{"formula": "Mn₂Fe₂AlB₄ (manganese iron aluminum boride)", "sg": "Immm", "case": "u: 6.8, double counting: fixed, bands: r2scan, kelvin: 600", "xc": "r2SCAN+DMFT at 600 K with U = 6.8 eV and a fixed double counting, paramagnetic", "gap in the paramagnetic DMFT spectral function [eV]": 0.0, "maximum single-axis long-lived local moment of the paramagnetic phase from DMFT [μ_B]": 0.89, "maximum instantaneous local moment along a single axis (DMFT) [μ_B]": 1.87}
{"formula": "Zn5CoMo12Si3O48", "sg": "I-4", "xc": "r2SCAN+U", "remark": "the magnetic order is undecided", "magnetic moment [Bohr magnetons per atom]": 0.04}
{"formula": "GaCa₂PN₄", "sg": "I-4", "xc": "HSE06", "computed min. direct gap [eV]": 5.31, "bandgap calculated with spin–orbit coupling (SOC) [eV]": 5.03}
{"formula": "Pb7C2", "sg": "P-1", "xc": "r2SCAN", "magnetic moment [Bohr magnetons per atom]": 0.00}
{"formula": "InAlHfO₅ (indium aluminum hafnium oxide)", "sg": "P-1", "xc": "r2SCAN+rVV10", "mass density [g/cc]": 6.71, "cohesive energy of the solid [eV/atom]": 6.40}
{"formula": "Na₄CuHgO₃ (sodium copper mercury oxide)", "sg": "P4/mmm", "xc": "r2SCAN", "ΔEf [eV/atom]": -1.08}
{"formula": "WFe3", "sg": "Cmcm", "xc": "r2SCAN", "magnetic moment [Bohr magnetons per atom]": 1.54}
{"formula": "Cu₂HfO₄ (copper hafnium oxide)", "sg": "P-1", "xc": "r2SCAN", "volume [Å^3/atom]": 10.9}
{"formula": "Y2NiSnSe6", "sg": "P1", "xc": "r2SCAN+rVV10", "remark": "the magnetic order is undecided", "largest atomic magnetic moment [μ_B]": 1.04, "spontaneous magnetization [T]": 0.02, "spin polarization ratio at the Fermi energy (absolute value) [%]": 21, "magnetic energy difference ΔE = E_other − EFM (lowest-energy other order) [meV per magnetic atom]": 0.0}
{"formula": "MgSb₂O₆", "sg": "P4₂/mnm", "xc": "r2SCAN", "volume [Å^3/atom]": 11.2, "experimental value": "volume 10.97 Å³/atom (diffraction)"}
{"formula": "Mn₂VO₅ (manganese vanadium oxide)", "sg": "C2/c", "xc": "r2SCAN", "largest atomic magnetic moment [μ_B]": 3.94, "spontaneous magnetization [T]": 0.00, "magnetic energy difference ΔE = E_other − EFM (lowest-energy other order) [meV per magnetic atom]": -37}
{"formula": "Cs₈CrO₅N₉F", "sg": "P1", "xc": "r2SCAN+rVV10", "ΔEf [eV/atom]": -1.15}